Calculated properties

crystal & symmetry & case & lab value & theory & remark & result \\
\hline
lithium indium gallium telluride Li$_2$InGaTe$_4$ & I$\bar{4}$ & P = 8 GPa & - & r²SCAN & - & cell volume per atom 26.3 A^3/atom \\
magnesium cadmium mercury selenide MgCdHg$_2$Se$_4$ & Pm & - & - & HSE & - & cell volume per atom 28.6 A^3/atom \\
cadmium gallate (CdGa$_2$O$_4$) & Imma & - & - & GGA-PBEsol & - & bulk elastic modulus 175 GPa \\
TaMo2Pt & P42/mmc & - & - & r²SCAN+D3(BJ)-ATM+SOC & - & D(E) averaged from about 0.2 eV below to about 0.2 eV above E$_F$ 1.025 states/eV per atom \\
intermetallic TaZrWMo & F$\bar{4}$3m & - & - & r²SCAN & - & ρ 13.01 g/cc; mean nearest-neighbor separation 2.839 Å; cell parameter a 6.556 Å; mean distance d$_{avg}$ of the 8 nearest atoms from the Zr site 2.839 Å \\
GaAl$_3$N$_2$Bi$_2$ & Cmm2 & keeping the GaAl$_3$N$_2$Sb$_2$ lattice & - & DFT-LDA & - & D(E) averaged from about 0.2 eV below to about 0.2 eV above E$_F$ 0.227 states/eV per atom \\
Rb$_2$CdGeSe$_4$ & I$\bar{4}$2m & - & - & r²SCAN & - & cell volume per atom 29.9 A^3/atom \\
palladium (Pd) & - & - & volume = 14.75 Å³/atom (diffraction) & PET-OMat-S (machine-learned potential) & - & cell volume per atom 15.3 A^3/atom \\
CrB-type niobium monoboride & - & ε$_{biax}$ = -1.6% in the (001) plane & unstrained NbB (Cmcm): volume = 11.39 Å³/atom (diffraction) & OFR2 & - & cell volume per atom 11.0 A^3/atom \\
RbAu3S2 & P-3m1 & - & - & HSE & - & calculated E$_g$ 2.90 eV \\
zinc molybdenum nitride ZnMoN$_2$ & P6$_3$mc & ε$_{biax}$ = +1% in the (10$\bar{1}$0) plane & - & PBEsol+DMFT & - & maximum PM-phase persistent d-shell moment 0.031 Bohr magnetons; largest instantaneous d-electron local moment 1.660 Bohr magnetons \\
Ba2CdF6 & P-3m1 & - & - & SevenNet-0+D3(BJ) (machine-learned potential) & - & formation enthalpy -3.30 eV/atom \\
InGa$_5$P$_3$Sb$_3$ & P3m1 & ε$_{biax}$ = -2% in the (11$\bar{2}$0) plane & - & r²SCAN & - & softest optical mode frequency at q = 0 (negative if unstable) 25.69 cm⁻¹ \\
AgCuZnSiSe$_4$ & I$\bar{4}$ & - & - & PET-OMAD-S (machine-learned potential) & - & VRH shear modulus G 22.91 GPa; Young's modulus E in the Hill approximation 61.63 GPa; stiffness matrix element C11 84.33 GPa; stiffness matrix element C12 55.47 GPa; stiffness matrix element C13 56.99 GPa; stiffness matrix element C33 88.33 GPa \\
Hf2CrIn & P4/mmm & +2.4% uniaxial strain along [100] & - & PET-OMat-S (machine-learned potential) & - & cell volume per atom 19.3 A^3/atom \\
barium zincate (BaZnO$_2$) & Cmcm & - & - & r²SCAN & - & calculated E$_g$^dir 2.825 eV \\
calcium lutetium oxide CaLu$_2$O$_4$ & Fd$\bar{3}$m & - & - & PET-OMat-S+D3(BJ) (machine-learned potential) & - & softest optical mode frequency at q = 0 (negative if unstable) 73.37 cm⁻¹; orientation-averaged phonon thermal conductivity at 300 K 13.73 W m-1 K-1; mean phonon thermal conductivity κ$_{ph}$ at 300 K, excluding phonon-isotope scattering 13.75 W m-1 K-1 \\
magnesium lutetium aluminum oxide MgLuAlO$_4$ & Imma & - & - & GGA-PBEsol & - & cell volume per atom 11.5 A^3/atom \\
zirconium gold germanide ZrAuGe$_2$ & P4/mmm & - & - & HSE & - & cell volume per atom 17.8 A^3/atom \\
magnesium mercury zinc selenide MgHg$_2$ZnSe$_4$ & R3m & - & - & r²SCAN & - & calculated E$_g$^dir 0.446 eV \\
intermetallic La$_3$AuGa$_2$ & P4/mmm & ε$_{biax}$ = -0.75% in the (001) plane & - & PET-OMat-S (machine-learned potential) & - & softest optical mode frequency at q = 0 (negative if unstable) 48.47 cm⁻¹ \\
Mg2CdZnO4 & P3m1 & - & - & GGA-PBEsol & doubtful & average high-frequency dielectric constant 4.285; orientation-averaged phonon thermal conductivity at 300 K 18.38 W m-1 K-1; κ$_{ph}$(300 K) perpendicular to the c axis 23.89 W m-1 K-1; lattice thermal conductivity κ$_L$ along c at 300 K 7.362 W m-1 K-1; mean phonon thermal conductivity κ$_{ph}$ at 300 K, excluding phonon-isotope scattering 19.47 W m-1 K-1; directionally averaged long-wavelength refractive index 2.070 \\
RbIBr & C2/m & - & - & GGA-PBEsol & - & cell volume per atom 44.0 A^3/atom \\
SrZnGa2O5 & C2 & - & - & DD-PBE0 & - & calculated E$_g$^dir 4.354 eV \\
intermetallic Y$_2$PdAg & Fm$\bar{3}$m & - & - & r²SCAN+rVV10 & - & formation enthalpy -0.60 eV/atom \\
2H-SnS2 & P-3m1 & - & smallest direct gap = 2.88 eV (CdI2 type, single crystal, forbidden direct transitions, optical absorption) & HSE06+D3(BJ) & - & calculated E$_g$^dir 2.782 eV \\
Hg$_2$Cd$_3$S$_4$Se & R3m & ε$_{biax}$ = +3% in the (0001) plane & - & HISS & - & cell volume per atom 26.7 A^3/atom \\
TaNb5AsP5 & Imm2 & - & - & MACE-MPA-0 (machine-learned potential) & - & bulk elastic modulus 203 GPa \\
palladium tin telluride PdSnTe$_4$ & C2/m & - & - & r²SCAN+D3(BJ) & - & ρ 7.152 g/cc; mean nearest-neighbor separation 2.749 Å; cell parameter a 12.11 Å; b-axis lattice constant 4.108 Å; lattice parameter c 6.969 Å; conventional-cell β 100.0 deg \\
strontium osmium iridium selenide SrOsIrSe$_6$ & P312 & - & - & DFT-LDA & - & formation enthalpy -0.42 eV/atom \\
intermetallic TiNbAu & P4/nmm & P = 8 GPa & - & GGA-PBEsol & - & cell volume per atom 16.1 A^3/atom \\
SiSn & P-6m2 & +0.8% biaxial strain in the (0001) plane & - & HSE & - & calculated E$_g$^dir 0.574 eV; E(ε) − E(0) 1.696 meV/atom; mean in-plane stress σ$_∥$ (positive = tensile) 1.245 GPa \\